DFT results

crystal & symmetry & functional & result & measured \\
\hline
Ag1 Ca1 & #221 & DFT (r2SCAN) & ΔH$_{f}$ -0.28 eV atom⁻¹ & Ag1 Ca1 (Cmcm): formation enthalpy -56 kJ/mol (by solution calorimetry) \\
MnAl2Cl8 & C2/c & hybrid DFT (HSE06) & largest magnitude of the magnetisation integrated over one Mn-centred atomic sphere 4.51 Bohr magnetons & - \\
C1 Sc4 Si2 & #12 & DFT (r2SCAN) & single-crystal elastic constant C46 2.0 GPa & - \\
F7 Li1 Mn2 & #15 & r²SCAN+U shifted to the HSE06 gap & refractive index for 589 nm light polarised parallel to the b-axis 1.62; RI at 589 nm (vibration direction 19° from a) 1.63; principal refractive index at 589 nm (axis inclined 20° to c) 1.76 & - \\